At the DFT (PBEsol) level, rhombohedral AlGa4N6P [R3] shows a hole effective mass m_h* harmonically averaged over directions of 1.127 m_0, a G_Hill of 55.74 GPa, an E_Hill of 150.9 GPa, an elastic stiffness constant C11 of 291.2 GPa and an elastic stiffness constant C12 of 121.8 GPa.

At the hybrid DFT (HSE06) level, trigonal As4Ba3Cu2Mg2 [P-3m1] shows a theoretical bandgap of 0.9 eV.

At the DFT (PBEsol) level, orthorhombic ordered BaSi1.5Ge0.5 [Imm2] shows a DOS near E_F (about ±0.2 eV) of 0.540 states/eV per atom.

At the DFT (LDA) level, monoclinic S8SnTi2Zr [C2/m] (+1.5% shear strain between [010] and [001]) shows a theoretical bandgap of 0.0 eV.

According to PET-OMat-S (machine-learned potential), CoCuAl [I4mm] (-1.5% uniaxial strain along [100]) has an atomic volume of 12 Å^3/atom.

According to WC, 21R-CSi (-3% uniaxial strain along [1-100]) has a theoretical bandgap of 1.3 eV. Measurements on unstrained CSi (21R, R3m) find a band gap of 2.86 eV (4.2 K, indirect, exciton gap (exciton binding energy not added)).

At the r2SCAN+rVV10 level, monoclinic BInNP [C2/m] shows an atomic volume of 15 Å^3/atom.

According to SevenNet-l3i5 (machine-learned potential), tetragonal Ba4Hf3O12Sn [P4/mmm] (remark: without LO-TO splitting) has a highest optical phonon frequency at Γ of 698 cm-1.

At the PET-OMat-S (machine-learned potential) level, monoclinic CGe [P21/m] (at 2.5 GPa) shows an atomic volume of 12 Å^3/atom.

According to mTASK, rhombohedral Ag2Cl6Sn [R-3] (-1% biaxial strain in the (0001) plane) (remark: doubtful) has a hole effective mass m_h* harmonically averaged over directions of 2.893 m_0.

At the DFT (r2SCAN) level, tetragonal Ag8Fe [I4/mmm] (remark: not the ground state) shows a maximum site-projected spin moment of 3.233 μ_B.

According to DFT (LDA), LiMn3C [Pm-3m] has a DOS near E_F (about ±0.2 eV) of 0.805 states/eV per atom, a DOS spin polarization near E_F of -2.18 % and a maximum site-projected spin moment of 1.966 μ_B.

According to hybrid DFT (HSE06), tetragonal Ag2F3 [P4/mmm] (remark: doubtful: it includes the strain energy of another functional's geometry) has an energy per atom referenced to the R-3c structure of 22.55 meV per atom.

According to r2SCAN+rVV10, monoclinic AgCrP2S6 [P2/c] (remark: not the ground state) has a maximum site-projected spin moment of 3.024 μ_B.

According to r2SCAN+rVV10, C18H12Cl4 [P-1] has a m_e* of 0.54 m_0.

At the hybrid DFT (HSE06) level, CO [Fm-3m] (remark: doubtful: it includes the strain energy of another functional's geometry) shows an E_form of 2.8 eV atom⁻¹.

According to DFT (r2SCAN), FePtSi [P63/mmc] (on the lattice of FeNiSi) has a DOS near E_F (about ±0.2 eV) of 0.566 states/eV per atom, a DOS spin polarization near E_F of -58.36 % and a maximum site-projected spin moment of 2.485 μ_B.

At the HISS level, tetragonal CrOsTa2 [P4/mmm] (remark: without LO-TO splitting) shows a highest optical phonon frequency at Γ of 321 cm-1.

At the hybrid DFT (HSE06) level, rhombohedral Cu4W [R-3m] shows a theoretical bandgap of 0.0 eV.

At the SG4 level, AlGaIn6N6Sb2 [Cm] (remark: doubtful: it includes the strain energy of another functional's geometry) shows an E_form of 0.1 eV atom⁻¹.

At the DFT (r2SCAN) level, tetragonal AlCu2Pt [P4/mmm] shows an elastic stiffness constant C13 of 142.7 GPa, an elastic stiffness constant C33 of 234.3 GPa, an elastic stiffness constant C44 of 84.34 GPa, a Poisson's ratio from the Hill-averaged bulk and shear moduli of 0.344, a longitudinal acoustic velocity (polycrystalline average) of 4.889 km s⁻¹ and a S-wave velocity of the polycrystalline material of 2.381 km s⁻¹.

According to mBEEF, RbKCdO2 [I4mm] (-3% biaxial strain in the (001) plane) has a hole effective mass m_h* harmonically averaged over directions of 2.325 m_0, an E_strained − E_unstrained of 6.499 meV per atom and a ⟨σ_∥⟩ (tension positive) of -1.379 GPa.

At the DFT (PBEsol) level, cubic CuInIrTi [F-43m] (-1.6% biaxial strain in the (111) plane) shows a DOS near E_F (about ±0.2 eV) of 0.827 states/eV per atom, a Fermi velocity averaged over the Fermi surface of 2.890 10⁵ m/s, an E_strained − E_unstrained of 6.358 meV per atom and a ⟨σ_∥⟩ (tension positive) of -4.036 GPa.

According to HSE06+D3, Sn2TiS4Se2 [P3m1] has an atomic volume of 23 Å^3/atom.

At the PBEsol+SOC level, orthorhombic As2Co5Sn [Immm] shows a magnetic moment of 0.2 μ_B/atom.

At the DFT (r2SCAN) level, trigonal Bi3Co2La9Ni [P-3m1] (+2.4% uniaxial strain along [1-100], other dimensions held) shows an avg. NN distance r_NN of 2.804 angstrom, a minimum first-shell distance around Co of 2.580 angstrom and a longest Co–neighbour distance in the first coordination sphere of 2.844 angstrom.

At the DFT (PBEsol) level, Tl3AsSe3 [R3m] shows a theoretical bandgap of 0.3 eV. Experiment gives Tl3AsSe3 (R3m) a band gap of 1.3 eV.

According to DFT (PBEsol), rhombohedral AlLaO6P2 [R-3m] (remark: doubtful) has a m_e* of 6.49 m_0.

According to DFT (PBEsol), tetragonal Ge2Lu2O7 has an atomic volume of 13 Å^3/atom. When it is measured, the volume is 12.43 Å³/atom (diffraction).

At the DFT (r2SCAN) level, orthorhombic Cu3Ni5 [Cmmm] shows a DOS near E_F (about ±0.2 eV) of 0.869 states/eV per atom, a DOS spin polarization near E_F of -64.06 %, a G_Hill of 78.06 GPa, an E_Hill of 206.8 GPa, a maximum site-projected spin moment of 0.701 μ_B and a Poisson's ratio from the Hill-averaged bulk and shear moduli of 0.325.

At the vdW-DF-cx level, rhombohedral AlIn4NSb4 [R3m] shows an atomic volume of 31 Å^3/atom.

At the hybrid DFT (HSE06) level, tetragonal BaPbS6Ta2 [P4/mmm] (remark: doubtful: it includes the strain energy of another functional's geometry) shows an E_form of -1.1 eV atom⁻¹.